Calculated properties

When a random solid solution of Nb2.25V0.75B4 [Immm, #71] is calculated with r2SCAN, the formation enthalpy is -0.81 eV/atom. When a (0001)-oriented WS2 surface [P-6m2, #187] (top layer S, then W, from the bulk band edges) is calculated with HSE06, the EA is 3.78 eV. As measured, WS2 (R3m) has an electron affinity of 3.62 eV (film, 1 layer, inverse photoemission with UPS). When a (021)-oriented Sr4Fe4O11 surface [Cmmm, #65] (top layer O, then Fe4O5, from the bulk band edges) is calculated with r²SCAN+U, the ionization potential is 6.20 eV. We ran HSE06 on phosphorus-site carbon in CuGePS [R3m, #160] and found that its acceptor ionization energy (0/−) is 0.05 eV and its (0/−) acceptor level below the conduction band is 0.59 eV. When a (331)-oriented half-Heusler TaRhSn surface (top layer a half layer of Ta, then Sn, from the bulk band edges) is calculated with r2SCAN, the EA is 3.48 eV. When an aluminum interstitial in ferroelectric orthorhombic HfO2 is calculated with HSE06 (remark: further charges may be stable), the (3+/+) transition level above the valence band is 4.67 eV, the (3+/+) transition level below the conduction band is 1.42 eV, the (+/−) transition level above the valence band is 5.03 eV and the (+/−) transition level below the conduction band is 1.06 eV. When a (001)-oriented MgSn2O3 surface [Pnma, #62] (top layer Sn, then O, from the bulk band edges) is calculated with HSE06, the EA is 3.15 eV. We ran r2SCAN on the (100) surface of Y3AlC [Pm-3m] (ending in YAl over Y2C) and found that its E_vac − EF is 2.97 eV. We ran r2SCAN on a (100)-oriented Ca2TaN3 surface [Cmc21, #36] (top layer Ca, then N, from the bulk band edges) and found that its EA is -0.22 eV. When germanium-site vanadium in Ag2GeS3 [Cmc21, #36] is calculated with r²SCAN with HSE06 band edges, the zero-phonon line for electron capture in charge state +1 is 1.14 eV, the Franck-Condon shift dFC for capture of an electron by a center of charge +1 is 0.22 eV, the average phonon energy for electron capture in charge state +1 is 29 meV, the lower bound on the Huang–Rhys factor S for electron capture in charge state +1 is 7.5, the classical ΔEb for nonradiative electron capture at charge +1 is 0.97 eV and the luminescence band maximum for radiative capture of an electron by the defect with charge +1 is 0.92 eV. We ran r2SCAN on F on O's site next to Sn on Ga's site in InGaZnO4 [P2/m] (an ordered alloy) and found that its (2+/0) transition level above the valence band is 1.73 eV. When a (0001)-oriented AlGeO3 surface [P-31m, #162] (top layer Ge, then 3 O) is calculated with r2SCAN, the displacement of surface germanium atoms away from the middle of the slab is 0.04 Å. When a silicon vacancy in orthorhombic SiP (at (0, 0.2, 0.44) on Wyckoff site 4a, growth optimized to form this defect) is calculated with r²SCAN+rVV10 with HSE06 band edges (remark: further charges may be stable), the formation energy in the 0 charge state with the Fermi level at the valence band maximum is 2.20 eV, the formation energy in the -1 charge state with the Fermi level at the valence band maximum is 3.49 eV and the formation energy in the -2 charge state with the Fermi level at the valence band maximum is 4.85 eV. We ran r2SCAN on a (10-10)-oriented Sr4Ta2O9 surface [P63/m, #176] (top layer 2 Sr (out of Sr2Ta2), then 2 O, O, O, 2 Ta (out of Sr2Ta2) and 2 O) and found that its occupied surface-state energy referenced to the valence band top is 0.45 eV, its lowest empty surface level below the bottom of the conduction band is 1.43 eV and its direction-averaged surface stress (tensile positive) is 0.8 N/m. When a (001)-oriented CuGa2AsSe2 surface [I-4m2, #119] (top layer a half layer of Cu, then Se, from the bulk band edges) is calculated with r2SCAN, the ionization potential is 4.71 eV. When Si on Sb's site next to Zn on Ga's site in zinc-blende GaSb [F-43m] is calculated with r2SCAN, the binding energy of the complex (Si_{Sb}⁻ + Zn_{Ga}⁻ → (Si_{Sb}-Zn_{Ga})²⁻, energy cost of separating the pair) is -0.41 eV. When oxygen-site chlorine in SrGa2O4 [P21/c, #14] (atomic position 4e: 0.15, 0.24, 0.08) is calculated with r²SCAN with HSE06 band edges, the (+/−) transition level above the valence band is 4.16 eV and the (+/−) transition level below the conduction band is 0.77 eV. We ran r²SCAN with HSE06 band edges on a ruthenium vacancy in LiMg2RuH7 [P63/mmc, #194] (chemical potential limit: equilibrium with host decomposition phases) (remark: further charges may be stable) and found that its formation energy in the +2 charge state with the Fermi level at the valence band maximum is -2.50 eV, its formation energy in the 0 charge state with the Fermi level at the valence band maximum is 3.11 eV and its formation energy in the -2 charge state with the Fermi level at the valence band maximum is 10.18 eV. When the (001) surface of Ca2V2O7(O2) [C2/c] (ending in O over O, from the bulk band edges) is calculated with r2SCAN, the ionization potential is 7.65 eV. When a random solid solution of SiGeON2 [Cmc21, #36] is calculated with r2SCAN, the alloy mixing energy E_mix is 8.7 meV atom⁻¹, the regular-solution interaction parameter is 0.087 eV per shared site, the crystallographic density Dx is 3.76 g/cm³ and the deviation from Vegard's law, (V − V_Vegard)/V_Vegard is -0.3 %. We ran r2SCAN on a dilute P dopant in ZrSiSe [P4/nmm, #129] (remark: it replaces Si) and found that its enthalpy of dissolution per solute atom at saturation is 0.28 eV and its volume change ΔV is -0.6 Å³ per solute atom. When a calcium vacancy in Ca3AlN3 [P21/c, #14] (atomic position 4e: 0.35, 0.72, 0.8) is calculated with r²SCAN with HSE06 band edges, the unpaired electron count at charge -1 is 1 and the unpaired electron count at charge -2 is 0.00. We ran r²SCAN with HSE06 band edges on F on Te's site in IrSbTe [P213] (remark: further charges may be stable) and found that its (+/0) donor level above the valence band is 1.23 eV and its donor ionization energy (+/0) is 0.03 eV. When a random alloy of Sr6YMn0.75Sc0.25(BO3)6 [P-1] is calculated with r²SCAN+U, the cell volume per atom is 12.4 Å³/atom.